Calculated properties

r²SCAN gives Ca3Al2Si3O12 garnet a unit-cell parameter a of 11.846 Å. Experimentally, it has a = 11.89 Å (grossular).
PBE0 predicts that Pb2NbO2(SeO3)2Cl (P2_1, no. 4) has a unit-cell parameter a of 8.856 Å, a cell parameter along the b axis of 5.444 Å, a lattice parameter c of 10.862 Å and a lattice angle β of 112.97 deg.
HSE predicts that zincblende ZnSe (F-43m, no. 216) has a unit-cell parameter a of 5.705 Å. Measurements on it find a = 5.667 Å (cubic).
GGA-PBE gives Cs2SnI6 (Fm-3m) a unit-cell parameter a of 12.045 Å. In experiments on it, a = 11.534 Å (10 K, time-of-flight neutron powder diffraction).